{"compound": "Co3AlTiO8", "space_group": "#166", "method": "DFT-HSE06", "calculated Eg [eV]": 2.57}
{"compound": "GeS3", "space_group": "#14", "method": "r2SCAN+rVV10", "calculated Eg [eV]": 2.27, "observed": "GeS3 (amorphous): optical gap 2.73 eV"}
{"compound": "ScSiCN", "space_group": "#186", "method": "DFT-HSE06", "calculated Eg [eV]": 2.74}
{"compound": "Cs4HgCdAsP", "space_group": "R3m", "method": "DFT-r2SCAN", "calculated Eg [eV]": 1.38}
{"compound": "Y3RuO7", "space_group": "C2221", "method": "DFT-HSE06", "calculated Eg [eV]": 2.33}
{"compound": "PdGa2O3", "space_group": "#11", "method": "DFT-r2SCAN", "calculated Eg [eV]": 0.00}
{"compound": "K5AgS2", "space_group": "#140", "method": "DFT-HSE06", "calculated Eg [eV]": 1.76}
{"compound": "ordered InSb0.5As0.5", "space_group": "#156", "method": "r2SCAN+rVV10", "calculated Eg [eV]": 0.00, "observed": "InSb0.5As0.5 (alloy, zinc blende, F-43m): band gap 0.11 eV (film, 5 K, magneto-infrared transmission)"}